First-principles data

GaAlNP in P3m1 (+3% uniaxial strain along [0001]) was studied in r²SCAN, where its energy relative to the unstrained cell equals 10.20 meV/atom and its uniaxial stress, positive in tension equals 7.219 GPa. Within optB86b-vdW, In₅ScN₆ in P31m, No. 157 is found to have a calculated smallest direct gap of 0.677 eV. Within OFR2, TaV₃ in Fm3̄m, No. 225 is found to have a volume of 14.3 Å³ per atom. Ta₂NbHfN₄ in Pmm2, No. 25 was studied in PBEsol+DMFT, where its largest lasting moment of a d shell in the paramagnet equals 0.128 μB, its largest instantaneous moment of a d shell equals 1.579 μB and its mass enhancement of the quasiparticles equals 1.044. Within HSE06, CoGaSn in F4̄3m, No. 216 (remark: doubtful: it includes the strain energy of another functional's geometry) is found to have an energy of formation of 0.07 eV per atom. Within PBEsol, LiF₂H in P6₃/mmc, No. 194 (remark: without LO-TO splitting) is found to have a top optical phonon of 2427 cm⁻¹. Within PBEsol, Sc₂Zr₂CoNiZn₂ in I4mm, No. 107 (P = 4 GPa) (remark: doubtful: the average over energy may be far from the value at the Fermi level itself, and can even change the other way) is found to have a density of states within about 0.2 eV of the Fermi level of 0.825 states/eV per atom. HP1-SiS₂ (uniaxial [010] strain of +1.6%) was studied in r2SCAN+D3(BJ) (remark: without LO-TO splitting), where its top optical phonon equals 605 cm⁻¹. In experiments on unstrained SiS2 (bulk chain structure of edge-sharing tetrahedra, Ibam), the highest zone-centre phonon is 630 cm⁻¹ (Raman). VW₂NbSi₈ in P4/mmm, No. 123 was studied in PET-OMat-S (machine-learned potential), where its bulk modulus equals 188 GPa. RuW2N3 in Cm was studied in PBEsol, where its calculated band gap equals 0.00 eV. delafossite CuInO₂ in R3̄m, No. 166 was studied in LDA, where its lowest optical phonon at the zone centre (negative if imaginary) equals 123.9 cm⁻¹. LaSc₂In₃N₆ in P3m1, No. 156 was studied in TASK, where its calculated band gap equals 1.43 eV. AgNi₂AlO₄ in I4̄2m, No. 121 was studied in r²SCAN (remark: doubtful: the run may have ended in a false, metastable or unconverged electronic or spin state), where its energy of formation equals -1.38 eV per atom. Y₄HfZrN₆ in C2/m, No. 12 ((001) biaxial strain, ε = -1.2%) was studied in r2SCAN+SOC, where its density of states within about 0.4 eV of the Fermi level equals 0.183 states/eV per atom, its energy relative to the unstrained cell equals 5.480 meV/atom and its mean in-plane stress, positive in tension equals -5.512 GPa. Within PBEsol, Nb₃W₂V in P4/mmm, No. 123 is found to have a volume of 16.1 Å³ per atom. Hf4SnPbAs6 in I-42m (-0.8% biaxial strain in the (100) plane) was studied in r²SCAN, where its lowest optical phonon at the zone centre (negative if imaginary) equals 45.10 cm⁻¹.